FeIn2AlO6 (Ibca) by r²SCAN+U => formation energy -2.16 eV/atom
Be4SiC3 (I-4m2) by r2SCAN => formation energy -0.16 eV/atom
TiSnWO7 (C2) by r²SCAN+rVV10 => formation energy -2.50 eV/atom
Zr2WSe7 (P1) by r²SCAN+rVV10 => formation energy -1.10 eV/atom
ZrSe4 (P21/m) by r²SCAN+rVV10 => formation energy -0.91 eV/atom
TiTa3N6 (F222) by r2SCAN => formation energy -1.27 eV/atom
CoPd4B (C2/m) by r2SCAN => formation energy -0.10 eV/atom
ZnGeC (P-3) by r2SCAN => formation energy 0.06 eV/atom
Nb4Cr3Cu3 (Cm) by r2SCAN => formation energy 0.05 eV/atom
AgHgBr3 (Pmn21) by r²SCAN+rVV10 => formation energy -0.47 eV/atom
Ga2TaO3 (P21/c) by r2SCAN => formation energy -1.99 eV/atom
Bi3Se2S2 (C2/m) by r²SCAN+rVV10 => formation energy -0.29 eV/atom
Y2MgO4 (Pbca) by r2SCAN => formation energy -3.44 eV/atom
Ti2Si5 (P-1) by r2SCAN => formation energy -0.41 eV/atom
Na2TiO2S (Cmcm) by r²SCAN+rVV10 => formation energy -2.26 eV/atom
V2MoSe6 (P3m1) by r²SCAN+rVV10 => formation energy -0.82 eV/atom
Fe3Ni3Sb4 (P4/mmm) by r²SCAN+rVV10 => formation energy 0.13 eV/atom
TlCd2AuS4 (I4/m) by r2SCAN => formation energy -0.44 eV/atom
Cs2BaMo2O8 (R-3m) by r²SCAN+U => formation energy -2.42 eV/atom; vs measured: formation enthalpy -3067 kJ/mol (298.15 K, solution calorimetry)
Ag3GaSiO5 (P3) by r2SCAN => formation energy -1.35 eV/atom
Mo3O5 (C2/c) by r²SCAN+U => formation energy -1.91 eV/atom
FeNi3Si2 (Pmc21) by r2SCAN => formation energy -0.42 eV/atom
Mn23Si6 (Fm-3m) by r2SCAN => formation energy -0.03 eV/atom
CsMn4NCl6 (F-43m) by r²SCAN+U+rVV10 => formation energy -1.47 eV/atom
BPF6 (P1) by r²SCAN+rVV10 => formation energy -2.76 eV/atom
Y11Ni4In9 (Cmmm) by r2SCAN => formation energy -0.61 eV/atom
SrNiAg (P21/m) by r2SCAN => formation energy -0.13 eV/atom
TiV2Se3 (P63/mmc) by r²SCAN+rVV10 => formation energy -1.11 eV/atom
Sc2SiSe5 (C2/m) by r²SCAN+rVV10 => formation energy -1.40 eV/atom
BaCu3Ga5 (P21/m) by r2SCAN => formation energy -0.30 eV/atom
FeSnAs (Pmn21) by r²SCAN+rVV10 => formation energy 0.04 eV/atom
YNi4PSe4 (P3m1) by r²SCAN+rVV10 => formation energy -0.71 eV/atom